GGA-PBEsol run on rock-salt scandium nitride (space group No. 225), at 6 GPa finished: unit-cell parameter a = 4.433 Å, density = 4.495 g/cc, nearest-neighbor distance averaged over all atoms = 2.217 Å, shortest bond length from Sc to its first coordination sphere = 2.217 Å, longest Sc–neighbour distance in the first coordination sphere = 2.217 Å, relative volume change = -2.627 % [measured: ScN (Fm-3m) at ambient pressure: density 4.2 g/cm³; ScN (NaCl type, Fm-3m) at ambient pressure: a = 4.505 Å]
GGA-PBEsol run on L12 Pt3Sc finished: unit-cell parameter a = 3.952 Å, density = 16.95 g/cc, nearest-neighbor distance averaged over all atoms = 2.794 Å [measured: a = 3.954 Å (Cu3Au type)]
GGA-PBEsol run on 4H-silver finished: unit-cell parameter a = 2.854 Å, lattice constant c = 9.446 Å, density = 10.76 g/cc, nearest-neighbor distance averaged over all atoms = 2.854 Å, shortest bond length from Ag to its first coordination sphere = 2.854 Å, longest Ag–neighbour distance in the first coordination sphere = 2.879 Å [measured: a = 2.886, c = 10 Å (diffraction); Ag (cubic close-packed, Fm-3m): density 10.5 g/cm³]
GGA-PBEsol run on ε-titanium hydride finished: unit-cell parameter a = 3.176 Å, lattice constant c = 4.139 Å, density = 3.967 g/cc, nearest-neighbor distance averaged over all atoms = 1.895 Å [measured: a = 4.44 Å (ε, face-centred tetragonal, face-centred tetragonal cell, cathodically formed hydride layer), density 3.9 g/cm³ (tetragonal)]
GGA-PBEsol run on zinc-blende boron phosphide, -4.5% biaxial strain in the (111) plane finished: unit-cell parameter a = 4.405 Å, density = 3.254 g/cc, nearest-neighbor distance averaged over all atoms = 1.894 Å, shortest bond length from P to its first coordination sphere = 1.894 Å, longest P–neighbour distance in the first coordination sphere = 1.948 Å, strain perpendicular to the (111) plane = 1.085 % [measured: unstrained BP (zinc blende, F-43m): a = 4.538 Å (single crystal, 100 K, single-crystal XRD); unstrained BP (zincblende, F-43m): density 2.91 g/cm³]
GGA-PBEsol run on BeSO4 (space group I-4), +2% biaxial strain in the (001) plane finished: unit-cell parameter a = 4.618 Å, lattice constant c = 6.855 Å, density = 2.386 g/cc, nearest-neighbor distance averaged over all atoms = 1.505 Å, shortest bond length from Be to its first coordination sphere = 1.625 Å, longest Be–neighbour distance in the first coordination sphere = 1.625 Å [measured: unstrained BeSO4 (I-4): a = 4.49, c = 6.9 Å (diffraction); unstrained BeSO4 (tetragonal, I-4): density 2.5 g/cm³ (298 K)]
GGA-PBEsol run on D022 tantalum trialuminide finished: unit-cell parameter a = 3.829 Å, lattice constant c = 8.501 Å, density = 6.978 g/cc, nearest-neighbor distance averaged over all atoms = 2.708 Å, shortest bond length from Ta to its first coordination sphere = 2.708 Å, longest Ta–neighbour distance in the first coordination sphere = 2.861 Å [measured: a = 3.85 Å (TiAl3 type (DO22)), density 7.02 g/cm³ (298 K)]
GGA-PBEsol run on AlCuNi (space group No. 107) finished: unit-cell parameter a = 2.911 Å, lattice constant c = 8.280 Å, density = 7.063 g/cc, nearest-neighbor distance averaged over all atoms = 2.453 Å
GGA-PBEsol run on α-lithium aluminate (space group No. 166), at 3 GPa finished: unit-cell parameter a = 2.791 Å, lattice constant c = 14.06 Å, density = 3.463 g/cc, nearest-neighbor distance averaged over all atoms = 1.952 Å, shortest bond length from O to its first coordination sphere = 1.909 Å, longest O–neighbour distance in the first coordination sphere = 2.082 Å [measured: LiAlO2 (α, NaHF2 type, R-3m) at ambient pressure: a = 2.801, c = 14.214 Å; LiAlO2 (α, R-3m) at ambient pressure: density 3.4 g/cm³ (theoretical density)]
GGA-PBEsol run on Ru5Ir (space group R32) finished: unit-cell parameter a = 4.672 Å, lattice constant c = 12.79 Å, density = 14.37 g/cc, nearest-neighbor distance averaged over all atoms = 2.637 Å
GGA-PBEsol run on 3C-SiC (space group F-43m), at 10 GPa finished: unit-cell parameter a = 4.296 Å, density = 3.358 g/cc, nearest-neighbor distance averaged over all atoms = 1.860 Å, shortest bond length from C to its first coordination sphere = 1.860 Å, longest C–neighbour distance in the first coordination sphere = 1.860 Å, relative volume change = -4.089 % [measured: SiC (3C, F-43m) at ambient pressure: density 3.2 g/cm³ (300 K); SiC (β (sphalerite), F-43m) at ambient pressure: a = 4.348 Å (298 K)]
GGA-PBEsol run on zinc-blende AlAs (space group F-43m), at 6 GPa finished: unit-cell parameter a = 5.546 Å, density = 3.967 g/cc, nearest-neighbor distance averaged over all atoms = 2.402 Å, shortest bond length from Al to its first coordination sphere = 2.402 Å, longest Al–neighbour distance in the first coordination sphere = 2.402 Å, relative volume change = -6.881 % [measured: AlAs (zincblende, F-43m) at ambient pressure: a = 5.661 Å (298 K), density 3.74 g/cm³ (300 K)]
GGA-PBEsol run on galena (PbS) (space group Fm-3m), at 1 GPa finished: unit-cell parameter a = 5.871 Å, density = 7.851 g/cc, nearest-neighbor distance averaged over all atoms = 2.936 Å, shortest bond length from S to its first coordination sphere = 2.936 Å, longest S–neighbour distance in the first coordination sphere = 2.936 Å, relative volume change = -1.582 % [measured: PbS (cubic, Fm-3m) at ambient pressure: density 7.61 g/cm³; PbS (galena, Fm-3m) at ambient pressure: a = 5.936 Å]
GGA-PBEsol run on GaSrGeH (space group No. 156) finished: unit-cell parameter a = 4.199 Å, lattice constant c = 4.861 Å, density = 5.168 g/cc, nearest-neighbor distance averaged over all atoms = 2.111 Å
GGA-PBEsol run on bcc tantalum finished: unit-cell parameter a = 3.282 Å, density = 17.00 g/cc, nearest-neighbor distance averaged over all atoms = 2.842 Å, shortest bond length from Ta to its first coordination sphere = 2.842 Å, longest Ta–neighbour distance in the first coordination sphere = 2.842 Å [measured: a = 3.303 Å (cubic), density 16600 kg/m³ (at STP)]
GGA-PBEsol run on NbRu2Al (space group P4/mmm) finished: unit-cell parameter a = 3.080 Å, lattice constant c = 6.053 Å, density = 9.313 g/cc, nearest-neighbor distance averaged over all atoms = 2.642 Å
GGA-PBEsol run on w-boron nitride (space group No. 186) finished: unit-cell parameter a = 2.542 Å, lattice constant c = 4.205 Å, density = 3.502 g/cc, nearest-neighbor distance averaged over all atoms = 1.560 Å, mean interatomic distance between boron and its 4 nearest neighbouring atoms = 1.563 Å [measured: a = 2.55, c = 4.213 Å (wurtzite, after annealing), density 3.48 g/cm³ (wurtzite, 300 K)]
GGA-PBEsol run on fcc platinum, at 5 GPa finished: unit-cell parameter a = 3.895 Å, density = 21.93 g/cc, nearest-neighbor distance averaged over all atoms = 2.754 Å, shortest bond length from Pt to its first coordination sphere = 2.754 Å, longest Pt–neighbour distance in the first coordination sphere = 2.754 Å, relative volume change = -1.641 % [measured: Pt (fcc, Fm-3m) at ambient pressure: a = 3.923 Å (298 K, X-ray diffraction); Pt (native platinum, Fm-3m) at ambient pressure: density 21.45 g/cm³]
GGA-PBEsol run on ordered Hf0.75Zr0.25N (space group No. 123) finished: unit-cell parameter a = 3.191 Å, lattice constant c = 9.017 Å, density = 12.35 g/cc, nearest-neighbor distance averaged over all atoms = 2.242 Å
GGA-PBEsol run on molybdenum phosphide (MoP) (space group No. 187) finished: unit-cell parameter a = 3.207 Å, lattice constant c = 3.173 Å, density = 7.459 g/cc, nearest-neighbor distance averaged over all atoms = 2.438 Å, shortest bond length from P to its first coordination sphere = 2.438 Å, longest P–neighbour distance in the first coordination sphere = 2.438 Å [measured: a = 3.23, c = 3.2 Å (WC type), density 7.34 g/cm³ (hexagonal, 298 K)]
GGA-PBEsol run on Al2InBN4 (space group No. 111), +1% uniaxial strain along [001] finished: unit-cell parameter a = 4.359 Å, lattice constant c = 4.313 Å, density = 4.774 g/cc, nearest-neighbor distance averaged over all atoms = 1.772 Å, shortest bond length from B to its first coordination sphere = 1.652 Å, longest B–neighbour distance in the first coordination sphere = 1.652 Å
GGA-PBEsol run on bcc chromium, at 8 GPa finished: unit-cell parameter a = 2.787 Å, density = 7.975 g/cc, nearest-neighbor distance averaged over all atoms = 2.414 Å, shortest bond length from Cr to its first coordination sphere = 2.414 Å, longest Cr–neighbour distance in the first coordination sphere = 2.414 Å, relative volume change = -2.639 % [measured: Cr (Im-3m) at ambient pressure: a = 2.88 Å (bulk), density 7.19 g/cm³ (at STP)]
GGA-PBEsol run on fcc aluminum, at 12 GPa finished: unit-cell parameter a = 3.867 Å, density = 3.099 g/cc, nearest-neighbor distance averaged over all atoms = 2.734 Å, shortest bond length from Al to its first coordination sphere = 2.734 Å, longest Al–neighbour distance in the first coordination sphere = 2.734 Å, relative volume change = -10.62 % [measured: Al (Fm-3m) at ambient pressure: a = 4.05 Å, density 2.7 g/cm³ (cast)]
GGA-PBEsol run on AuLaGe (space group No. 186) finished: unit-cell parameter a = 4.478 Å, lattice constant c = 7.935 Å, density = 9.845 g/cc, nearest-neighbor distance averaged over all atoms = 2.780 Å [measured: a = 4.462, c = 8.161 Å (diffraction)]
GGA-PBEsol run on B1 magnesium selenide finished: unit-cell parameter a = 5.444 Å, density = 4.251 g/cc, nearest-neighbor distance averaged over all atoms = 2.722 Å [measured: a = 5.45 Å (rock-salt, 298 K), density 4.2 g/cm³ (rock salt)]
GGA-PBEsol run on rock-salt niobium carbide (space group No. 225) finished: unit-cell parameter a = 4.448 Å, density = 7.920 g/cc, nearest-neighbor distance averaged over all atoms = 2.224 Å, mean interatomic distance between niobium and its 6 nearest neighbouring atoms = 2.224 Å [measured: a = 4.47 Å (fcc, 298 K), density 7.82 g/cm³ (cubic, 298 K)]
GGA-PBEsol run on Al2InPAs2 (space group No. 119) finished: unit-cell parameter a = 4.061 Å, lattice constant c = 17.20 Å, density = 4.093 g/cc, nearest-neighbor distance averaged over all atoms = 2.457 Å, shortest bond length from Al to its first coordination sphere = 2.411 Å, longest Al–neighbour distance in the first coordination sphere = 2.454 Å
GGA-PBEsol run on α-germanium telluride, +1% biaxial strain in the (11-20) plane finished: unit-cell parameter a = 4.186 Å, lattice constant c = 10.57 Å, density = 6.261 g/cc, nearest-neighbor distance averaged over all atoms = 2.827 Å, shortest bond length from Ge to its first coordination sphere = 2.827 Å, longest Ge–neighbour distance in the first coordination sphere = 3.170 Å [measured: unstrained GeTe (R3m): a = 4.16, c = 10.677 Å (powder XRD), density 6.14 g/cm³]
GGA-PBEsol run on HgZnTe2 (space group P-4m2) finished: unit-cell parameter a = 4.443 Å, lattice constant c = 6.319 Å, density = 6.938 g/cc, nearest-neighbor distance averaged over all atoms = 2.688 Å
GGA-PBEsol run on rock-salt NaF (space group Fm-3m) finished: unit-cell parameter a = 4.628 Å, density = 2.813 g/cc, nearest-neighbor distance averaged over all atoms = 2.314 Å [measured: a = 4.62 Å (298 K, x-ray diffraction), density 2.78 g/cm³ (villiaumite)]
GGA-PBEsol run on TiPdGe (space group F-43m), at 10 GPa finished: unit-cell parameter a = 5.771 Å, density = 7.841 g/cc, nearest-neighbor distance averaged over all atoms = 2.499 Å, shortest bond length from Pd to its first coordination sphere = 2.499 Å, longest Pd–neighbour distance in the first coordination sphere = 2.499 Å, relative volume change = -5.698 %
GGA-PBEsol run on half-Heusler yttrium platinum antimonide, at 2 GPa finished: unit-cell parameter a = 6.491 Å, density = 9.853 g/cc, nearest-neighbor distance averaged over all atoms = 2.811 Å, shortest bond length from Y to its first coordination sphere = 2.811 Å, longest Y–neighbour distance in the first coordination sphere = 2.811 Å, relative volume change = -1.709 % [measured: YPtSb (F-43m) at ambient pressure: a = 6.532 Å (powder)]